Q: What does DFT-PBE give for Ge2Si [P-3m1]?
A: The atomic volume is 22.7 Å^3/atom.

Q: What does RPBE give for Pt2Si3 [#194] (+2.4% biaxial strain in the (0001) plane)?
A: The atomic volume is 17.0 Å^3/atom.

Task: estimate the GFN1-xTB (tight binding) result for Ga5InN6 [#8] (+0.5% biaxial strain in the (001) plane).
Answer: atomic volume 13.7 Å^3/atom

Task: estimate the PBE+D3 result for GaP.
Answer: atomic volume 20.8 Å^3/atom
Experiment gives GaP (F-43m) a volume of 20.24 Å³/atom (diffraction).